Computed values

Rb₂AgInCl₆ double perovskite (Fm3̄m), on the lattice of Cs2AgInCl6 | HSE06@PBE | calculated band gap 2.26 eV
InGaN₂ (Pmc2₁), +1.5% uniaxial strain along [010], other dimensions held | HSE06@PBE | calculated band gap 1.48 eV [observed: In0.5Ga0.5N (alloy, wurtzite, P63mc): band gap 1.75 eV (film, 295 K, optical absorption)]
HgZnSSe (R3m), at 4 GPa | DFT-PBEsol | calculated band gap 0.00 eV
SnPtTe4 (P2/m) | DFT-PBEsol | calculated band gap 0.00 eV
BaSb₂ (P2₁/m), +1.5% uniaxial strain along [010] | DFT-PBE | calculated band gap 0.00 eV
ZnInAlO₄ (Imma), +3.38% shear strain between [100] and [001] | PBE0@PBE | calculated band gap 4.49 eV
GeSb₂S₄ (I4̄m2), at 0.5 GPa | DFT-PBE | calculated band gap 0.00 eV
α-Si3N4 (P31c) | r²SCAN0 | calculated band gap 7.26 eV [observed: optical gap 5.6 eV (powder, diffuse reflectance edge)]
MgCoO₂ (Pmn2₁), +2% biaxial strain in the (010) plane, other dimensions held | PBE+U | calculated band gap 1.04 eV
lead scandium niobate (P4/mmm), on the lattice of Ca2ScNbO6 | DFT-PBEsol | calculated band gap 1.28 eV [observed: unstrained Pb2ScNbO6 (alloy, Pm-3m): band gap 3.2 eV (optical absorption edge)]
Hf₂ZrTiO₈ (P4̄m2), +2.4% biaxial strain in the (001) plane | rSCAN | calculated band gap 2.33 eV
Ge₂Sb₂S₅ (P3̄m1) | r²SCAN+rVV10 | calculated band gap 0.49 eV
cadmium metaarsenate (P3̄1m), +0.75% biaxial strain in the (0001) plane | HSE06@PBE | calculated band gap 3.82 eV
Bi₂Te₂Se, two-dimensional (2D) nanosheet | HSE06@PBE | calculated band gap 1.33 eV
Ca₂HfZrS₆ (R3), at 4 GPa | mBJ | calculated band gap 2.26 eV
yttrium(III) iodide, two-dimensional (2D) nanosheet, on the lattice of SbI3 | DFT-PBEsol | calculated band gap 3.04 eV
MgCr₄Te₈ (R3̄m) | hybrid DFT (HSE06) | calculated band gap 0.00 eV
CoPd₂NiGe₄ (Pm), at 12 GPa | DFT-PBE | calculated band gap 0.00 eV
TiSn₂PtSe₈ (C2/m) | hybrid DFT (HSE06) | calculated band gap 0.56 eV
HfPtS₂Se₂ (Pm), +2.25% shear strain between [010] and [100] | DFT-PBE | calculated band gap 0.41 eV
ZnGeN2 (R3m), -0.8% biaxial strain in the (0001) plane | DFT (LDA) | calculated band gap 0.00 eV [observed: unstrained ZnGeN2 (Pna21): band gap 3.2 eV]
Cr₂VTe₄ (C2/m), -2% biaxial strain in the (001) plane | DFT (LDA) | calculated band gap 0.00 eV
RbPbI₂Br (Pmmm), started as P21/m | DFT (r2SCAN) | calculated band gap 2.52 eV
TaW2MoN4 (P3m1), +2.4% biaxial strain in the (0001) plane | PW91 | calculated band gap 0.00 eV
Zr₆TiGeO₁₆ (C2) | DFT-PBE | calculated band gap 3.51 eV
tin(IV) nitride (Fd3̄m), at 20 GPa | PBE+D3(BJ) | calculated band gap 1.60 eV [observed: Sn3N4 (γ, spinel, Fd-3m) at ambient pressure: band gap 1.55 eV]
Ba2ZrTiO6 (P4/mmm), +0.75% uniaxial strain along [110] | DFT-PBEsol | calculated band gap 1.81 eV [observed: unstrained Ba2ZrTiO6 (alloy, Pm-3m): band gap 3.3 eV (diffuse reflectance)]
sodium iron arsenide (P4/nmm), -1% biaxial strain in the (001) plane | DFT-PBE | calculated band gap 0.00 eV
tetragonal calcium manganate | vdW-DF-cx | calculated band gap 0.43 eV [observed: CaMnO3 (Pnma): optical gap 1.55 eV (at room temperature, from the onset of optical conductivity)]
wurtzite LiF (P63mc) | HSE06@PBE | calculated band gap 9.85 eV [observed: LiF (Fm-3m): optical gap 12.6 eV (lowest exciton)]
Ta₂Nb₂CN₃ (Cm), +1.5% uniaxial strain along [100] | DFT-PBE | calculated band gap 0.00 eV
InGaAl2N4 (P-42m) | DFT-PBEsol | calculated band gap 1.89 eV